Computed values

At the r²SCAN level, zircon-type scandium orthovanadate (uniaxially strained by -3.6% along [001]) shows a V/N of 11.6 Å^3/atom. In the lab, unstrained ScVO4 (I41/amd) shows a volume of 11.79 Å³/atom (296 K, diffraction). According to r2SCAN-L, Sn2MnReO6 in #225 (in the Pb2MnReO6 lattice) has a magnetic moment of 0.46 Bohr magnetons per atom. According to BEEF-vdW, Pt5Si3 in #55 has an E_f of -0.49 eV atom⁻¹. According to GGA-PBEsol, Pb7SSe4Te2 in #166 (uniaxially strained by +1.6% along [11-20]) has a theoretical VBM–CBM gap of 0.22 eV. According to PET-OMAD-S (machine-learned potential), BaRu2AsP in #107 has an E_f of -0.82 eV atom⁻¹. According to GGA-PBEsol, CuCNSe in #186 has a c13 of 31.51 GPa, a c33 of 188.2 GPa, a c44 of 8.44 GPa, a median energy of optical transitions of 4.893 eV, a Poisson's ratio from the Hill-averaged bulk and shear moduli of 0.359 and a polycrystalline longitudinal elastic wave velocity vl of 4.305 km/s. According to WC, PbSn2ZnTe4 in #25 (at a pressure of 1.5 GPa) has a reflectance R at λ = 589 nm of 68.21 %, an optical extinction coefficient at a wavelength of 589 nm of 5.057, a real part of the complex refractive index at 193 nm of 1.254 and an optical extinction coefficient at a wavelength of 193 nm of 2.039. According to GGA-PBEsol, ordered AlP0.5Sb0.5 in #43 (I-42d ordered phase) has a V/N of 24.4 Å^3/atom. According to r²SCAN, ZrWMo2S8 in #187 has a theoretical VBM–CBM gap of 0.00 eV. According to DFT-LDA, YAu2SnAl in #129 (in the YAu2GaAl lattice) (remark: doubtful) has a DOS within ~0.2 eV of EF of 0.284 states/eV per atom. At the PET-MAD-S 1.6 (machine-learned potential) level, WRh3 in #139 (remark: without LO-TO splitting) shows a highest Γ-point phonon frequency of 221 cm-1. At the PBEsol+DMFT level, Ni4AgSe8 in #216 shows a maximum dynamically screened moment of a d shell in the paramagnetic state of 0.115 Bohr magnetons, a largest instantaneous d-electron local moment of 1.098 Bohr magnetons and a quasiparticle mass enhancement factor m*/mb of 1.149. At the MACE-MPA-0 (machine-learned potential) level, Cs2AuBi in #63 ((100) plane strained biaxially by +3%) shows a V/N of 47.8 Å^3/atom. At the r²SCAN level, D0a NbPt3 ((100) plane strained biaxially by -0.5%) shows a unit cell dimension a of 4.610 Å, a lattice constant b of 5.544 Å, a c of 4.874 Å, a density ρ of 18.08 g/cm^3, a ⟨dNN⟩ of 2.772 Å and a min. Pt–1NN distance of 2.771 Å. In the lab, NbPt3 (Pmmn) shows a = 4.564, b = 5.534 Å (cell quoted from ICSD 645212, on the paper's own axes). According to GGA-PBEsol, ErZrCo2 in #225 ((110) plane strained biaxially by -1.5%) has a highest spin moment of any atom of 2.610 Bohr magnetons and an avg. in-plane stress (+ = tension) of -2.975 GPa. According to r2SCAN+D4, C6H10S6 in #5 (at a pressure of 6 GPa) has a V/N of 10.3 Å^3/atom.